At the PBEsol level, HgBe$_3$S$_4$ [No. 215] shows an average volume per atom of 17 A^3/atom. At the PBEsol level, rock-salt SrO [Fm-3m] (at 12 GPa) shows an average volume per atom of 15 A^3/atom. As measured, SrO (Fm-3m) at ambient pressure has a volume of 17.01 Å³/atom (diffraction). According to r2SCAN, hexagonal tantalum diboride has an average volume per atom of 9 A^3/atom. Experiment gives it a volume of 8.93 Å³/atom (diffraction). According to optB88-vdW, rock-salt barium sulphide [No. 225] has an average volume per atom of 33 A^3/atom. Experimentally, it has a volume of 32.58 Å³/atom (diffraction).